Computed values

Compound	Symmetry	Functional	Calculated E_gap [eV]	lab value
CrNb4V2SiO20	P-4	r2SCAN+rVV10	2.21	-
KCu4Au4	Cmmm	r2SCAN+rVV10	0.00	-
TlTaF6	Ia-3	HSE	6.19	-
ScSbSe3	No. 160	r2SCAN+rVV10	1.09	-
AgCsPH	No. 62	HSE	2.63	-
HfYF7	No. 4	HSE	9.22	-
IrLa5As4	No. 87	r2SCAN+rVV10	0.71	-
Sr2La2O5	R-3m	r²SCAN	4.05	-
CaMg2AsP	P2/c	HSE	1.99	-
AgBF6	No. 12	HSE	1.77	-
Ba2MgMoO6	Fm-3m	DD-r2SCANH with spin-orbit coupling	4.21	band gap = 2.7 eV (powder, diffuse reflectance)
TaLi2RbSi4O12	No. 5	HSE	6.42	-
InBiS3	No. 62	r2SCAN+rVV10	1.11	InBiS3 (Pnma): band gap = 1.3 eV (film, 500 nm, optical absorption)
MnLiKAs2O6	No. 4	r2SCANh	4.18	-
Ba9Na14K4O18	No. 12	HSE	3.96	-
Ba4O(O2)3	P4mm	HSE	3.68	-
WSn2O5	No. 12	GGA-PBEsol	2.07	-
KSiF5	No. 8	HSE	7.93	-
Pb3MgSe4	R-3m	r2SCAN+rVV10	0.53	-
WO3 (tungstic oxide)	No. 184	HSE	3.04	WO3 (P21/c): band gap = 2.7 eV (indirect)
ZnGe2F6	No. 31	r2SCAN+rVV10	4.84	-
AlAg2Zr2	No. 127	r²SCAN	0.00	-
TiPtS4	No. 91	HSE	1.37	-
CsSi17P3	No. 59	HSE	0.98	-
BaH2 (barium hydride)	No. 225	HSE	2.27	-
ZrSn3O8	P-421m	HSE	3.10	-
KV15F48	P-1	r2SCAN+U	0.07	-
ZnCd2O3	No. 44	HSE	1.27	-
alpha-silver(II) sulfate	No. 15	HSE	1.86	-
Al2GaInTe6	No. 1	HSE	1.54	-
GdYSiO5	P21/c	HSE	6.51	-
Rb5H4	No. 164	r2SCAN+rVV10	0.00	-